Computed values

HfRh (Pmma)
functional: SOGGA
volume: 16.7 A^3/atom
measured: HfRh (Pm-3m): volume 16.80 Å³/atom (diffraction)

Ba2PtCu (R3m)
functional: DFT (LDA)
volume: 33.3 A^3/atom

PbGe4Se5 (Immm)
functional: DFT-PBEsol
volume: 23.0 A^3/atom

Nb2CoCu (I4/mmm), uniaxial strain ∥ [110]: +1.5%
functional: MACE-MPA-0 (machine-learned potential)
volume: 14.7 A^3/atom

RuAlO3 (R-3)
functional: SevenNet-0 (machine-learned potential)
volume: 9.8 A^3/atom

Hg3Cd5S7Se (P3m1)
functional: Stillinger-Weber (force field)
volume: 25.3 A^3/atom

Ca2HgO3 (P-3m1)
functional: DFT-HSE06
volume: 14.0 A^3/atom

ZrTi2Pt3Si3 (P3m1), biaxial ε∥ = +2%, (0001) plane
functional: DFT-r2SCAN
volume: 18.0 A^3/atom

Cd3Cu2O5 (Immm)
functional: SevenNet-l3i5 (machine-learned potential)
volume: 12.2 A^3/atom

TaVPt8 (Cmmm)
functional: DFT-PBEsol
volume: 15.0 A^3/atom

C4Cl4S3 (P-1), at 2 GPa
functional: PET-OMAD-S+D3(BJ) (machine-learned potential)
volume: 17.1 A^3/atom
measured: C4Cl4S3 (P-1) at ambient pressure: volume 21.18 Å³/atom (180 K, diffraction)

Ti2Mo5Co (Pmmm)
functional: DFT-PBEsol
volume: 14.7 A^3/atom

Ta2WB6 (R-3m), uniaxial strain ∥ [11-20]: +2%
functional: DFT-r2SCAN
volume: 9.1 A^3/atom

VCu8 (I4/mmm)
functional: DFT-r2SCAN
remark: not the ground state
volume: 11.9 A^3/atom

HfAl8 (I4/mmm)
functional: DFT-PBEsol
volume: 16.7 A^3/atom

TiNbRh6In4 (Cmmm)
functional: DFT-HSE06
volume: 16.2 A^3/atom

Ga5As2Bi3 (I-4m2)
functional: DFT-PBEsol
volume: 27.9 A^3/atom

SrAsH (R3m), biaxial ε∥ = +1.5%, (0001) plane
functional: DFT-HSE06
volume: 22.8 A^3/atom

C54 titanium digermanide, uniaxial strain ∥ [010]: -3%
functional: DFT-PBEsol
volume: 15.1 A^3/atom
measured: unstrained TiGe2 (Fddd): volume 15.97 Å³/atom (diffraction)

BaLaNiAsO6 (Cm)
functional: DFT-PBEsol
volume: 11.9 A^3/atom

ordered SnS0.4Se0.4Te0.2 (R3m), external pressure of 1 GPa
functional: MS0
remark: doubtful: the cell may not be fully relaxed
volume: 26.3 A^3/atom

WNiRu (Cmmm)
functional: DFT-r2SCAN
volume: 13.3 A^3/atom

WNb2Ge2Si4 (C2/m)
functional: DFT-r2SCAN
volume: 14.8 A^3/atom

Ir5Al (P4/mmm)
functional: DFT-PBEsol
volume: 14.4 A^3/atom